Simulation summary

Crystal, Space group, System, measured, Method, Result
MoZnAl2, I4/mmm, -, -, DFT-r2SCAN, total magnetic moment per atom 0.0 μB per atom
TlSe, Fm-3m, -, -, a learned potential, MLIP-relaxed energy of the most stable alternative polymorph from a structure search relative to the MLIP-relaxed crystal -58 meV atom⁻¹
GaAl3As4, Pmn2_1, -, -, r²SCAN+rVV10, volume 23 Å3/atom
FePd3, I4/mmm, -, "FePd3 (atomically ordered cubic (Cu3Au type), Pm-3m): bulk modulus = 183 GPa (high-pressure powder neutron diffraction)", DFT-r2SCAN, bulk modulus B0 184 GPa
TiNb2, P-3m1, -, -, DFT-r2SCAN, calculated energy band gap 0.0 eV
GeSi15C16, P-42m, -, -, DFT-HSE06, calculated Eg (with SOC) 2.25 eV; ρ 3.43 g/cm3; formation energy ΔEcp relative to the most competing phases 27 meV atom⁻¹
NaBaAsS3, P-3, -, -, r²SCAN+D3, ρ 3.54 g/cm3; formation energy ΔEcp relative to the most competing phases 8 meV atom⁻¹
LaLu(BO3)2, P-1, (100) surface, -, DFT-r2SCAN, specific surface energy 0.7 J m-2
W2Si3O12, R-3c, -, -, DFT-r2SCAN, calculated minimum vertical gap between the valence and conduction bands 3.46 eV
MgZn2As2, Ibca, -, -, DFT-r2SCAN, calculated energy band gap 0.2 eV
BaMgAsH, P4/nmm, -, -, DFT-r2SCAN, total magnetic moment per atom 0.0 μB per atom
ScZr3MoTc7, Cm, -, -, r²SCAN with the coupling to phonons, "γ (r2SCAN, with SOC correction if any) 62.66 mJ/(mol K²)"